K3NaO (Pm-3m, no. 221) | DFT-r2SCAN | enthalpy of formation -0.57 eV per atom
tantalum monoboride (Cmcm, no. 63) | DFT-PBEsol | enthalpy of formation -0.88 eV per atom
tetragonal lutetium pyrogermanate(001) | DFT-r2SCAN | γ_surf 1.27 J m-2
Ac3GeTe2I (I4122, no. 98) | r2SCAN+rVV10 | ρ 6.50 g/cm³ | E_compound − E_competing phases 111 meV atom⁻¹ | cohesive energy E_c 4.68 eV per atom
ordered Ge0.125Si0.875 (R-3m, no. 166) | DFT-r2SCAN | bulk modulus 94 GPa
DyPdIn(11-21) (P-62m, no. 189) | DFT-r2SCAN (remark: on the PdIn side of (11−21), nearest to In and Pd) | r2SCAN final-state (FS) energy of CH4 split into neighbouring adsorbates 0.34 eV
SrCu2SiS4 (I-42m, no. 121) | r2SCAN+rVV10 | bulk modulus 69 GPa
TaNb2O6(100) (P21/c, no. 14) | DFT-r2SCAN | γ_surf 1.43 J m-2
Zr5AgHg2 (I4/mmm, no. 139), neutral Hg vacancy defect | DFT-r2SCAN | change in net magnetic moment per vacancy 1.68 μB
ZnInSbTe (Pmn21, no. 31), anion: Sb | r2SCAN+rVV10 | reaction energy for hydrolysis to SbH3 0.13 eV per H₂O
Gd2S3-type Y2O3 (Pnma) | DFT-r2SCAN | average volume per atom 12.8 Å3/atom; vs experiment: Y2O3 (Ia-3): volume 14.91 Å³/atom (diffraction)
FeZr4Ru3Te4(102) (I-42m, no. 121) | r2SCAN+rVV10 | depth of the conduction band minimum below the vacuum level in semilocal DFT 2.45 eV | ionization potential (semilocal DFT) 3.75 eV